Calculated properties

HSE predicts that a sheet of HfZrSe4 (+1.5% uniaxial strain along a shortest lattice vector) has an electron affinity of 4.90 eV.
r²SCAN predicts that Si5Ge11 in P3m1 has a density of 4.467 g/cm³, a mean distance to the nearest neighbour of 2.413 Å, a lattice constant a of 3.937 Å, a lattice constant c of 26.02 Å and a mean distance from the Si site to its 4 nearest neighbours of 2.410 Å.
HSE06@PBE predicts that M'-O4TaY (-3% (100) biaxial strain) has a theoretical smallest direct gap of 6.322 eV. In the lab, unstrained O4TaY (C2/c) shows an optical gap of 5.0 eV (single crystal, absorption edge from Tauc plots of polarized transmittance).
PBE+D3(BJ) predicts that CdGaInO4 in R3m (+4.5% shear deformation between [1-100] and [11-20]) has a theoretical band gap of 0.56 eV.